We ran HSE12 on the (010) surface of Cd4HgSeTe4 (Imm2) (11.4 Å film) and found that its theoretical smallest direct gap is 1.771 eV.
When a (110) film of IO2PbSb (about 11 Å thick (on the ordered crystal's own axes)) is calculated with HISS, the theoretical smallest direct gap is 3.625 eV.
We ran hybrid DFT (HSE06) on the Se3Sn2Sr(10-10) surface (P-3m1) (3.7 Å film) and found that its theoretical smallest direct gap is 1.077 eV.
When a (110) film of Ga2NP (about 9 Å thick (on the ordered crystal's own axes), with As for the outermost P) is calculated with r2SCAN-L, the theoretical smallest direct gap is 1.701 eV.
When the N3ScW(010) surface (P21/m) (3.5 Å film) is calculated with TM, the theoretical smallest direct gap is 1.498 eV.
Measurements on bulk Mg2Si (Fm-3m) find a smallest direct gap of 2.17 eV (roughly, at 77 K, by reflectivity). We ran DFT (r2SCAN) on the dimagnesium silicide(311) surface (Fm-3m) (11.4 Å film) and found that its theoretical smallest direct gap is 0.212 eV.
As measured, bulk Cu2CdGeSe4 (I-42m) has a band gap of 1.29 eV (300 K). We ran DFT-PBEsol on the (100) surface of stannite Cu2CdGeSe4 (I-42m) (11.5 Å film) and found that its theoretical smallest direct gap is 0.768 eV.
When the Pb3SeSn2Te4(100) surface (I4/mmm) (4.5 Å film) is calculated with DFT (r2SCAN), the theoretical smallest direct gap is 1.313 eV.
When the Hg2MgTe5Zn2(100) surface (I-4m2) (8.9 Å film) is calculated with hybrid DFT (HSE06), the theoretical smallest direct gap is 1.732 eV.
We ran hybrid DFT (HSE06) on the Ag2BaSe2SiTe2(110) surface (Fmm2) (14.5 Å film) and found that its theoretical smallest direct gap is 1.932 eV.
We ran DFT-PBEsol on the (110) surface of Tl2Cu2SnSe4 (Fmm2) (8.0 Å film) and found that its theoretical smallest direct gap is 0.749 eV.
When the Al2As5B2In(010) surface (Cm) (3.8 Å film) is calculated with DFT (r2SCAN), the theoretical smallest direct gap is 1.934 eV.